compound & space group & system & functional & remark & result & measured \\
\hline
red HgI$_{2}$ & - & +2.4% (001) biaxial strain & LDA & doubtful & mean high-frequency relative permittivity 6.873; n$_{avg}$ (long-wavelength limit, mean over directions) 2.622 & unstrained HgI2 (P42/nmc): refractive index = 2.45 (at 589 nm, lower of two listed values) \\
AlNi & P2$_{1}$3 & lattice parameters set to PtAl values & PET-OMAD-S (machine-learned potential) & - & lowest zone-centre optic mode frequency (negative when imaginary) 115.5 cm^-1 & - \\
O$_{4}$SiZn$_{2}$-II & - & - & r²SCAN & - & ΔH$_{f}$ -2.25 eV atom⁻¹ & O4SiZn2 (R-3): formation enthalpy = -1636.7 kJ/mol (298 K) \\
O$_{2}$Si & Ima2 & -1% (001) biaxial strain & GGA-PBEsol & - & longest O–X distance (X = first-shell neighbor) 1.624 Å; lattice strain Δd/d$_{0}$ of the (001) planes -0.143 % & - \\
Y2CoZn4Pb4 & Pmm2 & +1% biaxial strain in the (010) plane & LDA & - & D(E) averaged from about 0.4 eV below to about 0.4 eV above E$_{F}$ 0.507 states/eV per atom & - \\
HfTiSiGe & Pmma & - & GGA-PBE & - & ΔH$_{f}$ -0.43 eV atom⁻¹ & - \\
WCoGe & P-62m & on the lattice of WPdGe & BLYP & - & magnetization M 0.39 μB/atom & - \\
AgGaAl & R-3m & - & RPBE & doubtful: it includes the strain energy of another functional's geometry & ΔH$_{f}$ 0.12 eV atom⁻¹ & - \\
In4TeSeS2 & Fmm2 & - & GGA-PBE & doubtful: it includes the strain energy of another functional's geometry & ΔH$_{f}$ -0.38 eV atom⁻¹ & - \\
GaInN$_{2}$ & P3m1 & - & GW (G0W0 from PBE) & - & calculated energy band gap 0.79 eV & In0.5Ga0.5N (alloy, wurtzite, P63mc): band gap = 1.75 eV (film, 295 K, optical absorption) \\
HfMg$_{4}$O$_{8}$Zr & C2/m & lattice parameters set to Mg$_{4}$HfTiO$_{8}$ values & GGA-PBEsol & - & effective mass of electrons 1.00 m₀ & - \\
CdHgTe$_{2}$ & P$\bar{6}$m2 & P$\bar{6}$m2 symmetry prior to optimization & r²SCAN & doubtful & D(E) averaged from about 0.2 eV below to about 0.2 eV above E$_{F}$ 0.127 states/eV per atom & - \\